Simulation summary

B3LYP predicts that sodium hexatitanate (Na2Ti6O13) [C2/m, no. 12] has a mean atomic volume of 12.4 A^3/atom. Measurements on it find a volume of 12.20 Å³/atom (diffraction). LAK predicts that Rh2FeSn [I4/mmm] has a unit-cell edge length a of 4.217 Å and a lattice parameter c of 7.086 Å. As measured, Rh2FeSn (I4/mmm) has a = 4.15, c = 6.91 Å. LAK gives EuIrGe3 [I4mm] (remark: in its own antiferromagnetic order) a net magnetic moment μ of 0.00 μB/atom. In experiments on it, the saturation moment per atom is 1.4 μB (single crystal, in a saturating field, high-field magnetization). DFT (r2SCAN) gives copper(II) sulfate (CuSO4) [Pnma, no. 62] a formation energy per atom of -1.22 eV atom⁻¹. In experiments on it, the formation enthalpy is -771.4 kJ/mol (298 K).